Zn on the In site (site 2 of 3) in a sheet of ordered Al0.25In0.75Se (substituted fraction x = 1/9) was studied in r2SCAN, where its lattice constant a equals 5.682 Å, its lattice constant b equals 7.969 Å, its height between the outermost atoms equals 3.429 Å, its mean distance from the doped site to its 4 nearest neighbours equals 2.522 Å and its change in area per atom equals -1.643 %.
The (110) surface of thortveitite-type In2Ge2O7 in C2/m (5.2 Å film) was studied in PBEsol, where its mean distance to the nearest neighbour equals 1.826 Å, its distance between the film's outermost nuclei equals 4.429 Å and its shortest distance between two atoms equals 1.753 Å.
Within PET-OMat-S (machine-learned potential), VW2CN2 in Amm2 is found to have a shear modulus (Hill average) of 206.0 GPa, a Young's modulus (Hill average) of 516.5 GPa, a Poisson's ratio (Hill average) of 0.254, a longitudinal speed of sound in a polycrystal of 6.987 km/s, a transverse speed of sound in a polycrystal of 4.015 km/s and an elastic Debye temperature of 617.6 K.
The (1 1 0) facet of MnFe2Co in P4mm, tetragonal (3.9-Å-thick slab) was studied in PBEsol, where its mean distance to the nearest neighbour equals 2.354 Å, its distance between the film's outermost nuclei equals 2.537 Å and its shortest distance between two atoms equals 2.322 Å.
A sheet of BiSbSe3 was studied in PBE (remark: doubtful), where its electron affinity equals 4.9 eV.
The (1 0 0) facet of orthorhombic MgSiN2 in Pna2_1, orthorhombic (10.6-Å-thick slab) was studied in HSE06@PBE, where its ionization energy equals 5.7 eV.
Within LAK, Cr6CdGe in Pm-3 is found to have a volume of 13 Å³/atom.
ordered Ge0.5Si2.5N4 in R-3m, rhombohedral was studied in PBEsol, where its lattice constant a equals 5.526 Å and its lattice constant c equals 13.60 Å.
The neutral P vacancy in MgCdPI in P3m1, trigonal ((0001) biaxial strain ε = -1% (indexed on the ordered crystal's axes), 36 atoms per cell, elemental reference states) was studied in PBE (remark: doubtful), where its defect formation energy equals 1.6 eV.
Within PET-MAD-S 1.6 (machine-learned potential), RbKCu6S4 in Cm, monoclinic is found to have a shear modulus (Hill average) of 21.83 GPa, a Young's modulus (Hill average) of 56.64 GPa, a highest zone-centre vibration of the computed cell of 319.7 cm⁻¹, an energy of mixing from KCu3S2 and RbCu3S2 in the C2/m structure of 1.753 meV/atom, a Poisson's ratio (Hill average) of 0.297 and a longitudinal speed of sound in a polycrystal of 3.968 km/s.
Within PBE, the (1 1 0) facet of NbP in I4_1md, tetragonal (5.9-Å-thick slab) is found to have a mean distance to the nearest neighbour of 2.468 Å, a distance between the film's outermost nuclei of 4.831 Å and a shortest distance between two atoms of 2.377 Å.
Within PBE, a (010) film of ScInN2 (about 8 Å thick ({110} on the underlying cubic axes), with Ga for the outermost Sc) is found to have a calculated band gap of 0.0 eV.
Within LDA, Al substituting for Cr in rutile CrO2 in P42/mnm (1 in 8) (remark: doubtful: it includes the strain energy of another functional's geometry) is found to have a substitution energy of -1.8 eV.
Within PET-OMAD-S (machine-learned potential), Nb substituting for Hf in HfZrS3Te in P3m1 (1 in 4) (remark: doubtful: it includes the strain energy of another functional's geometry) is found to have a substitution energy of 2.2 eV.
As on the Se site in CdI2-type HfSe2 (substituted fraction x = 1/18) was studied in PBE+D3(BJ) (remark: doubtful), where its substitution energy equals 1.9 eV.
As on the S site (next to 3 Hf) in HfSnS4 in P-3m1, trigonal (substituted fraction x = 1/16) was studied in optB88-vdW, where its calculated gap between filled and empty levels equals 0.000 eV.
MnFe2O4 in Fd-3m, cubic was studied in r2SCAN, where its net moment equals 1.6 μB/atom. Experimentally, it has a saturation moment per atom of 0.629 μB (spinel).
Within PBEsol, a neutral H interstitial defect in Pb2HfZrO6 in R3m, rhombohedral (simulation box of 30 atoms) (remark: doubtful) is found to have a largest spin moment on one atom of 0.363 μB.
Within PBEsol, an isolated sheet of TiS2 in P-3m1, trigonal (thickness of 5 layers) is found to have a density of states within about 0.2 eV of the Fermi level of 0.187 states/eV per atom.
TiWN2 in Pmm2, orthorhombic was studied in r2SCAN, where its lattice constant a equals 2.790 Å, its lattice constant b equals 2.863 Å and its lattice constant c equals 4.949 Å.
Within r2SCAN, a (110) film of Pt2CdZn (about 8 Å thick) is found to have a work function of 4.6 eV.
Within PBEsol+D3(BJ)-ATM, In3GaSbP3 in R3m, rhombohedral is found to have a volume of 25 Å³/atom.
The (1 1 0) facet of Ir4ZnAlB4 in C2/m, monoclinic (11.3-Å-thick slab) was studied in PBEsol, where its work function equals 5.0 eV.
Within LDA, the (0 1 0) facet of ordered Zr0.25Hf0.75O2 in Cmmm, orthorhombic (10.4-Å-thick slab) is found to have an ionization energy of 7.3 eV.
Ga on the Si site (next to 1 Ge and 3 Si) in ordered Si0.5Ge0.5 in R3m, rhombohedral (+0.5% biaxial strain in the (0001) plane (cubic {111}), 1 in 16 substituted) was studied in PBEsol, where its lattice constant a equals 7.875 Å, its lattice constant c equals 9.597 Å and its change in volume per atom equals 0.131 %.
Within PBEsol, a sheet of Ga6TeS2Se3 is found to have a mean in-plane Young's modulus of the sheet of 72.50 N/m.
Within r2SCAN, the (110) surface of fluorite-type ScH2 in Fm-3m (8.4 Å film) is found to have a surface energy of 1.4 J/m2.
Within LDA, the (1 1 0) facet of Pb3S2Se in I4/mmm, tetragonal (6.0-Å-thick slab) is found to have an ionization energy of 4.6 eV.
The (11-20) facet of AlCo in P-6m2, hexagonal (8.1-Å-thick slab) was studied in PBE, where its net moment equals 0.3 μB/atom.
The (1 0 0) facet of TiMo in Cmmm, orthorhombic (7.9-Å-thick slab) was studied in optB86b-vdW, where its density of states within about 0.2 eV of the Fermi level equals 1.304 states/eV per atom.
Fe2Se3O9 in P63/m was studied in PBEsol (remark: not the ground state), where its lattice constant a equals 7.916 Å and its lattice constant c equals 7.317 Å. In experiments on Fe2Se3O9 (P63/m), a = 7.872, c = 7.326 Å (single crystal, single-crystal X-ray diffraction).
Within HSEsol, a (100) film of KAlF4 (about 7 Å thick (on the ordered crystal's own axes)) is found to have a calculated smallest direct gap of 8.507 eV.